DFT results

BaNi₃Si₂ (P6₃/mmc) by r²SCAN => volume per atom 16.8 Å^3/atom
NaLi3Pa2Te6 (C2/m) by r²SCAN+rVV10 => volume per atom 29.5 Å^3/atom
LuCu₃Al₂ (Cmmm) by r²SCAN => volume per atom 15.2 Å^3/atom
Ti₃NiRh₂Ga₃ (P6̄2m) by r²SCAN => volume per atom 14.4 Å^3/atom
triclinic Mn₄Al₁₁ by r²SCAN => volume per atom 14.2 Å^3/atom; vs observed: volume = 14.45 Å³/atom (diffraction)
Rb2TlErF6 (P21/c) by r²SCAN => volume per atom 20.4 Å^3/atom
TmH2 (Fm-3m) by r²SCAN => volume per atom 10.8 Å^3/atom; vs observed: volume = 10.99 Å³/atom (diffraction)
ScTi2Fe3 (P4/mmm) by r²SCAN => volume per atom 14.7 Å^3/atom
Y₂FeCo₂ (Immm) by r²SCAN => volume per atom 18.1 Å^3/atom
BaSb₂Se₄ (Cmcm) by r²SCAN+rVV10 => volume per atom 29.0 Å^3/atom; vs observed: BaSb2Se4 (P21/c): volume = 29.31 Å³/atom (diffraction)
Ca₂Co(CN)₂ (Ibam) by r²SCAN => volume per atom 12.5 Å^3/atom
Sc₂Ru (I4/mmm) by r²SCAN => volume per atom 19.8 Å^3/atom
ZrPd₆Au₂ (P4₂/mnm) by r²SCAN => volume per atom 16.0 Å^3/atom
NaTl₂In₃I₆ (C2/m) by r²SCAN+rVV10 => volume per atom 38.0 Å^3/atom
Ni₉Ge₂S₂ (I4̄m2) by r²SCAN => volume per atom 11.9 Å^3/atom
Th7Co3 (P63mc) by r²SCAN => volume per atom 25.3 Å^3/atom; vs observed: volume = 25.82 Å³/atom (diffraction)
NiVSe₂ (P2₁/c) by r²SCAN+rVV10 => volume per atom 18.2 Å^3/atom
LaAuInGa₂ (Imm2) by r²SCAN => volume per atom 22.1 Å^3/atom
CoNi₂As₄ (C2/m) by r²SCAN => volume per atom 14.8 Å^3/atom
Ba₆GaSi₂ (Immm) by r²SCAN => volume per atom 41.5 Å^3/atom
MgNiAl₂ (Pnma) by r²SCAN => volume per atom 15.5 Å^3/atom
K₂Zr(IO₃)₆ (R3̄) by r²SCAN => volume per atom 16.1 Å^3/atom
Dy₃Ni₇B₂ (P6₃/mmc) by r²SCAN => volume per atom 13.0 Å^3/atom; vs observed: volume = 13.33 Å³/atom (diffraction)
Ce₂Ni₃CuSi₄ (P4̄m2) by r²SCAN => volume per atom 15.4 Å^3/atom